When Eu2FeF6 [Cmce, no. 64] is calculated with PBE+U, the net magnetic moment is 1.11 μB/atom.

When α-NaS ((0001) plane strained biaxially by +1.6%) is calculated with PET-OMAD-S+D3(BJ) (machine-learned potential), the volume is 21.3 Å³/atom. Experimentally, unstrained NaS (R-3m) has a volume of 26.23 Å³/atom (diffraction).

We ran DFT (PBEsol) on a sheet of LuLaTe6 (-2.4% biaxial strain in its plane) and found that its density of states within about 0.2 eV of the Fermi level is 0.192 states/eV per atom, its energy relative to the unstrained cell is 17.64 meV/atom and its mean in-plane stress, positive in tension is -5.669 N/m.

We ran DFT (PBE) on thiospinel CuNi2S4 and found that its density of states within about 0.4 eV of the Fermi level is 0.598 states/eV per atom.

We ran SCAN on WSe3 [P4/nmm, no. 129] (remark: doubtful) and found that its density of states within about 0.2 eV of the Fermi level is 0.279 states/eV per atom.

When Mo3Ru5 [Pmm2, no. 25] is calculated with PET-OMat-S (machine-learned potential) (remark: without LO-TO splitting), the highest zone-center phonon frequency is 223 cm-1.

When WMo5N6 [C2/m, no. 12] is calculated with DFT (PBEsol), the volume is 9.8 Å³/atom.

When B2 CoAl [Pm-3m, no. 221] is calculated with r2SCAN meta-GGA, the volume is 11.2 Å³/atom.

When a sheet of CdFePBr is calculated with rSCAN (remark: not the ground state), the net magnetic moment is 0.80 μB/atom.

When MgCu4Sn [F-43m, no. 216] is calculated with DFT (PBE), the formation energy is -0.13 eV/atom.

When MgCd2P2 [P-3m1, no. 164] (P = 6 GPa) is calculated with DFT (PBEsol), the lattice constant a is 4.064 Å, the lattice constant c is 6.523 Å, the density is 5.536 g/cm³, the mean distance to the nearest neighbour is 2.589 Å and the mean distance from the Mg site to its 6 nearest neighbours is 2.719 Å.

We ran PBE+U on BaMn4O6 [P-4m2, no. 115] and found that its largest spin moment on one atom is 4.210 μB.